Calculated properties

* Li2Na2SeTe (space group P4mm): RS-DDH calculated band gap 2.57 eV
* rhombohedral SrPdNiZn (space group R3m, No. 160): HISS+SOC calculated band gap 0.00 eV
* monoclinic Y2In2Se3S3 (space group Cm, No. 8): HSE06+D3(BJ) calculated band gap 1.75 eV
* ZnGa2GeN4 (space group Pmm2): HSE06 hybrid DFT calculated band gap 1.76 eV; vs expt.: ZnGa2GeN4 (alloy, P63mc): band gap = 3.02 eV
* Sr2CaInN (space group P4/mmm): HSE06 hybrid DFT calculated band gap 0.00 eV
* triclinic PdSe2Br6 (space group P-1, No. 2): M06-2X calculated band gap 4.83 eV
* trigonal barium disilicide (space group P-3m1, No. 164), +1.5% biaxial strain in the (0001) plane: HSEsol calculated band gap 0.00 eV; vs expt.: unstrained BaSi2 (orthorhombic): band gap = 1.3 eV (polycrystal, resistivity vs temperature)
* monoclinic TiRhZn (space group C2/c, No. 15): HSE06 hybrid DFT calculated band gap 0.00 eV
* tetragonal Mg3ZnAg2 (space group P4/mmm, No. 123): HSE06 hybrid DFT calculated band gap 0.00 eV
* LaZnAl (space group Imm2), -2% biaxial strain in the (001) plane: GGA-PBEsol calculated band gap 0.00 eV
* Mg2In3GaO8 (space group R-3m), -1.2% biaxial strain in the (11-20) plane: DFT-LDA calculated band gap 1.98 eV
* tetragonal LaAu2Zn2B (space group P4/mmm, No. 123), on the lattice of LaRh2Zn2B: HSE12s calculated band gap 0.00 eV
* zinc-blende GaAs (space group F-43m), +6.75% shear strain between [001] and [110]: AM05 calculated band gap 0.17 eV; vs expt.: unstrained GaAs (zincblende, F-43m): band gap = 1.43 eV
* monoclinic In2PbBi2 (space group C2/m, No. 12): DFT-LDA calculated band gap 0.00 eV
* hexagonal AgNiP (space group P-6m2, No. 187): GAM (remark: doubtful: it relaxed to a cell whose proportions differ from the given one's by over 8%) calculated band gap 0.00 eV
* tetragonal Li2HgGeTe4 (space group I-42m, No. 121): vdW-DF-cx calculated band gap 0.46 eV